Calculated properties

formula	symmetry	case	observed	functional	remark	result
trigonal Pb₅Si₂C	P3m1, trigonal	-	-	DFT-r2SCAN	-	mass density 8.201 g/cm3; avg. NN distance r_NN 2.523 Å; lattice parameter a 3.604 Å; c lattice constant 19.87 Å; average Pb-site bond length (4 nearest neighbors) 3.089 Å
monoclinic NiPtAu₂	P2/m, monoclinic	-	-	DFT-PBEsol	-	DOS near E_F (about ±0.4 eV) 1.146 states/eV per atom; spin polarisation in the vicinity of the Fermi level -26.32 %; maximum zone-centre vibrational frequency of the computational cell 211.8 cm⁻¹; maximum local spin moment 0.366 Bohr magnetons; alloy formation enthalpy from the R3̄m parent compounds PtAu and NiAu -9.039 meV atom⁻¹
orthorhombic MgCd₃Te₄	Pmm2, orthorhombic	+3.6% shear strain between [001] and [010]	-	DFT-PBEsol	-	calculated VBM–CBM gap 0.95 eV
NaLiAg2HfS4	P-42m	+2% biaxial strain in the (001) plane	-	SCAN	-	strain energy 4.491 meV atom⁻¹; average in-plane stress (tensile positive) 1.512 GPa
MgZn2Ge3As6	C2	-	-	SevenNet-0 (machine-learned potential)	-	V/N 24.2 Å^3/atom
rhombohedral Lu₂Ir₃Ga	R3̄m, rhombohedral	-	-	r2SCAN+rVV10	-	DOS near E_F (about ±0.2 eV) 0.536 states/eV per atom
rhombohedral Pb₅S₃Se₂	R3̄m, rhombohedral	-	-	PBEsol0	-	calculated minimum direct band gap 1.106 eV
rhombohedral Sb2Te3	R-3m	+3.6% shear strain between [11-20] and [0001]	unstrained Sb2Te3 (layered quintuple-layer structure, R-3m): band gap = 0.2 eV (scanning tunneling spectroscopy)	DFT (LDA)	doubtful: the gap is so narrow that the bands may be crossed or inverted	calculated VBM–CBM gap 0.07 eV
orthorhombic CuSi₂P₃	Imm2, orthorhombic	-	-	DFT (LDA)	doubtful: it includes the strain energy of another functional's geometry	E_form -0.24 eV per atom
monoclinic VAs₄	C2/c, monoclinic	-	-	DFT (LDA)	-	DOS near E_F (about ±0.2 eV) 0.481 states/eV per atom
monoclinic Ti₂Ni₃	C2/m, monoclinic	-	-	DFT-r2SCAN	-	mass density 7.209 g/cm3; avg. NN distance r_NN 2.466 Å; lattice parameter a 8.182 Å; lattice parameter b 3.582 Å; c lattice constant 5.838 Å; conventional unit-cell parameter β 133.0 °
triclinic Cu₂InAlSSe₃	P1, triclinic	-	-	DFT-HSE06	without LO-TO splitting	ω_max(Γ) 408 cm⁻¹
orthorhombic Hf₃ZrCN₃	Pmmm, orthorhombic	-	-	DFT-HSE06	-	V/N 11.9 Å^3/atom
tetragonal YPt₂Zn	P4/mmm, tetragonal	-	-	PET-OMat-S (machine-learned potential)	-	G_H 26.05 GPa; E_VRH 73.04 GPa; C11 147.3 GPa; C12 100.2 GPa; C13 113.8 GPa; C33 177.7 GPa
MgHg2Zn2Se5	I-4m2	-	-	MACE-MPA-0 (machine-learned potential)	-	E_form -0.61 eV per atom
RuSeF	P3m1	-	-	r2SCAN+rVV10	-	magnetization M 0.33 μ_B/atom
trigonal Al₆P₂AsSb₃	P3m1, trigonal	+3% biaxial strain in the (11-20) plane, other dimensions held	-	DFT-r2SCAN	without LO-TO splitting	ω_max(Γ) 409 cm⁻¹
In4NP3	R3m	+3% biaxial strain in the (0001) plane	-	HSEsol	-	calculated VBM–CBM gap 0.00 eV
monoclinic Li₂Al₂S₃Se	C2, monoclinic	-	-	r2SCAN+D3(BJ)-ATM	-	maximum zone-centre vibrational frequency of the computational cell 440.2 cm⁻¹
orthorhombic HfO₂ (hafnia)	Pca2₁, orthorhombic	-1.5% uniaxial strain along [001]	-	DFT-PBEsol	-	strain energy 2.749 meV atom⁻¹; σ (uniaxial, tension positive) -5.073 GPa
trigonal BaTiP₂S₈	P3̄, trigonal	+4.5% biaxial strain in the (0001) plane	-	DFT-PBEsol	-	lowest zone-center optical phonon frequency (negative if imaginary) 41.28 cm⁻¹
AgZnAsS4	I-4	-	-	DFT-r2SCAN	-	calculated minimum direct band gap 2.059 eV
δ-NbNi₃	-	+1.6% biaxial strain in the (010) plane	-	BLYP	-	DOS near E_F (about ±0.2 eV) 0.696 states/eV per atom; strain energy 6.277 meV atom⁻¹; average in-plane stress (tensile positive) 5.056 GPa
N	Cmcm	+3% uniaxial strain along [010]	N2 (Pa-3): optical gap = 8.5 eV (film, 6 K, VUV absorption)	vdW-DF-cx	-	calculated minimum direct band gap 6.749 eV